First-principles data

r²SCAN run on Sc2ZrSe4 in C2/m (remark: metallic, and in good metals electrons carry most of the heat) finished: Pugh's ductility index (B/G) = 1.77, P-wave velocity VP = 4.83 km s⁻¹, S-wave velocity VS = 2.74 km s⁻¹, average sound speed v_avg = 3.05 km s⁻¹, ΘD = 318 K, minimum lattice thermal conductivity = 0.70 W/m·K
r²SCAN run on Ba2Mg7F18 in P-1 finished: Pugh's ductility index (B/G) = 1.88, P-wave velocity VP = 5.81 km s⁻¹, S-wave velocity VS = 3.24 km s⁻¹, average sound speed v_avg = 3.61 km s⁻¹, ΘD = 467 K, minimum lattice thermal conductivity = 1.3 W/m·K
r2SCAN+U run on triclinic MnV4O12 in No. 1 finished: Pugh's ductility index (B/G) = 2.03, P-wave velocity VP = 6.03 km s⁻¹, S-wave velocity VS = 3.29 km s⁻¹, average sound speed v_avg = 3.67 km s⁻¹, ΘD = 494 K, minimum lattice thermal conductivity = 1.4 W/m·K
r²SCAN run on LaRuGa6 in P4/mmm (remark: metallic, and in good metals electrons carry most of the heat) finished: Pugh's ductility index (B/G) = 2.45, P-wave velocity VP = 4.42 km s⁻¹, S-wave velocity VS = 2.27 km s⁻¹, average sound speed v_avg = 2.54 km s⁻¹, ΘD = 285 K, minimum lattice thermal conductivity = 0.70 W/m·K
r²SCAN run on orthorhombic Y2Rh4IrB4 in No. 69 (remark: metallic, and in good metals electrons carry most of the heat) finished: Pugh's ductility index (B/G) = 2.08, P-wave velocity VP = 6.12 km s⁻¹, S-wave velocity VS = 3.31 km s⁻¹, average sound speed v_avg = 3.70 km s⁻¹, ΘD = 462 K, minimum lattice thermal conductivity = 1.2 W/m·K
r²SCAN run on MgO in P63/mmc finished: Pugh's ductility index (B/G) = 1.59, P-wave velocity VP = 9.21 km s⁻¹, S-wave velocity VS = 5.39 km s⁻¹, average sound speed v_avg = 5.98 km s⁻¹, ΘD = 845 K, minimum lattice thermal conductivity = 2.5 W/m·K [experimental value: MgO (Fm-3m): longitudinal speed of sound = 9.771 km/s (polycrystal, 99.95% dense, 295 K, ultrasonic interferometry); MgO (periclase, Fm-3m): transverse speed of sound = 6.041 km/s (single crystal, 298 K, isotropic average from single-crystal data), Debye temperature = 936 K (298 K, from elastic constants, from room-temperature elastic moduli)]
r²SCAN run on orthorhombic BaBr2·H2O in No. 62 finished: Pugh's ductility index (B/G) = 2.60, P-wave velocity VP = 3.10 km s⁻¹, S-wave velocity VS = 1.57 km s⁻¹, average sound speed v_avg = 1.76 km s⁻¹, ΘD = 189 K, minimum lattice thermal conductivity = 0.45 W/m·K
r²SCAN run on tetragonal Gd3Al2 in No. 136 (remark: metallic, and in good metals electrons carry most of the heat) finished: Pugh's ductility index (B/G) = 1.54, P-wave velocity VP = 4.10 km s⁻¹, S-wave velocity VS = 2.42 km s⁻¹, average sound speed v_avg = 2.68 km s⁻¹, ΘD = 268 K, minimum lattice thermal conductivity = 0.56 W/m·K
r²SCAN run on orthorhombic Sc8RhSn2 in No. 71 (remark: metallic, and in good metals electrons carry most of the heat) finished: Pugh's ductility index (B/G) = 1.84, P-wave velocity VP = 5.16 km s⁻¹, S-wave velocity VS = 2.90 km s⁻¹, average sound speed v_avg = 3.23 km s⁻¹, ΘD = 341 K, minimum lattice thermal conductivity = 0.77 W/m·K
r2SCAN+rVV10 run on SnSO4 in Pnma finished: Pugh's ductility index (B/G) = 1.80, P-wave velocity VP = 3.46 km s⁻¹, S-wave velocity VS = 1.95 km s⁻¹, average sound speed v_avg = 2.17 km s⁻¹, ΘD = 270 K, minimum lattice thermal conductivity = 0.71 W/m·K
r²SCAN run on YZr2Nb in P4/mmm (remark: metallic, and in good metals electrons carry most of the heat) finished: Pugh's ductility index (B/G) = 2.77, P-wave velocity VP = 4.24 km s⁻¹, S-wave velocity VS = 2.10 km s⁻¹, average sound speed v_avg = 2.35 km s⁻¹, ΘD = 242 K, minimum lattice thermal conductivity = 0.56 W/m·K
r²SCAN run on tetragonal AgCu2VSe4 in No. 111 finished: Pugh's ductility index (B/G) = 1.99, P-wave velocity VP = 3.23 km s⁻¹, S-wave velocity VS = 1.77 km s⁻¹, average sound speed v_avg = 1.97 km s⁻¹, ΘD = 204 K, minimum lattice thermal conductivity = 0.45 W/m·K
r2SCAN+U run on CaMnTeO6 in P312 finished: Pugh's ductility index (B/G) = 1.91, P-wave velocity VP = 6.46 km s⁻¹, S-wave velocity VS = 3.59 km s⁻¹, average sound speed v_avg = 4.00 km s⁻¹, ΘD = 514 K, minimum lattice thermal conductivity = 1.4 W/m·K
r²SCAN run on cubic YAgZn2 in No. 225 (remark: metallic, and in good metals electrons carry most of the heat) finished: Pugh's ductility index (B/G) = 2.74, P-wave velocity VP = 4.07 km s⁻¹, S-wave velocity VS = 2.02 km s⁻¹, average sound speed v_avg = 2.26 km s⁻¹, ΘD = 256 K, minimum lattice thermal conductivity = 0.65 W/m·K
r²SCAN run on monoclinic TbFeGe2 in No. 11 (remark: metallic, and in good metals electrons carry most of the heat) finished: Pugh's ductility index (B/G) = 2.21, P-wave velocity VP = 4.31 km s⁻¹, S-wave velocity VS = 2.29 km s⁻¹, average sound speed v_avg = 2.56 km s⁻¹, ΘD = 289 K, minimum lattice thermal conductivity = 0.71 W/m·K
r²SCAN run on monoclinic Y3Ru2Ga4 in No. 12 (remark: metallic, and in good metals electrons carry most of the heat) finished: Pugh's ductility index (B/G) = 2.07, P-wave velocity VP = 4.92 km s⁻¹, S-wave velocity VS = 2.67 km s⁻¹, average sound speed v_avg = 2.98 km s⁻¹, ΘD = 327 K, minimum lattice thermal conductivity = 0.78 W/m·K
r²SCAN run on tetragonal CaMg4Au5 in No. 123 (remark: metallic, and in good metals electrons carry most of the heat) finished: Pugh's ductility index (B/G) = 2.80, P-wave velocity VP = 3.50 km s⁻¹, S-wave velocity VS = 1.72 km s⁻¹, average sound speed v_avg = 1.93 km s⁻¹, ΘD = 217 K, minimum lattice thermal conductivity = 0.55 W/m·K
r²SCAN run on tetragonal TmBi2O4Cl in No. 123 finished: Pugh's ductility index (B/G) = 1.84, P-wave velocity VP = 3.99 km s⁻¹, S-wave velocity VS = 2.24 km s⁻¹, average sound speed v_avg = 2.49 km s⁻¹, ΘD = 292 K, minimum lattice thermal conductivity = 0.73 W/m·K
r²SCAN run on tetragonal Pd5SbAs in No. 123 (remark: metallic, and in good metals electrons carry most of the heat) finished: Pugh's ductility index (B/G) = 5.96, P-wave velocity VP = 4.25 km s⁻¹, S-wave velocity VS = 1.57 km s⁻¹, average sound speed v_avg = 1.78 km s⁻¹, ΘD = 209 K, minimum lattice thermal conductivity = 0.64 W/m·K
r²SCAN run on HfTi4Bi4 in I4/m (remark: metallic, and in good metals electrons carry most of the heat) finished: Pugh's ductility index (B/G) = 2.01, P-wave velocity VP = 3.14 km s⁻¹, S-wave velocity VS = 1.72 km s⁻¹, average sound speed v_avg = 1.92 km s⁻¹, ΘD = 197 K, minimum lattice thermal conductivity = 0.44 W/m·K
r²SCAN run on orthorhombic Fe2NiZnN in No. 65 (remark: metallic, and in good metals electrons carry most of the heat) finished: Pugh's ductility index (B/G) = 2.25, P-wave velocity VP = 6.15 km s⁻¹, S-wave velocity VS = 3.25 km s⁻¹, average sound speed v_avg = 3.63 km s⁻¹, ΘD = 488 K, minimum lattice thermal conductivity = 1.4 W/m·K
r²SCAN run on rhombohedral Ag3Bi3InS8 in No. 166 (remark: metallic, and in good metals electrons carry most of the heat) finished: Pugh's ductility index (B/G) = 3.21, P-wave velocity VP = 3.74 km s⁻¹, S-wave velocity VS = 1.76 km s⁻¹, average sound speed v_avg = 1.98 km s⁻¹, ΘD = 208 K, minimum lattice thermal conductivity = 0.50 W/m·K
r²SCAN run on Mg3IrZn8 in R3m (remark: metallic, and in good metals electrons carry most of the heat) finished: Pugh's ductility index (B/G) = 1.64, P-wave velocity VP = 4.96 km s⁻¹, S-wave velocity VS = 2.87 km s⁻¹, average sound speed v_avg = 3.19 km s⁻¹, ΘD = 385 K, minimum lattice thermal conductivity = 0.98 W/m·K
r²SCAN run on monoclinic Ca4Pd2Al3 in No. 12 (remark: metallic, and in good metals electrons carry most of the heat) finished: Pugh's ductility index (B/G) = 2.12, P-wave velocity VP = 4.37 km s⁻¹, S-wave velocity VS = 2.35 km s⁻¹, average sound speed v_avg = 2.63 km s⁻¹, ΘD = 269 K, minimum lattice thermal conductivity = 0.60 W/m·K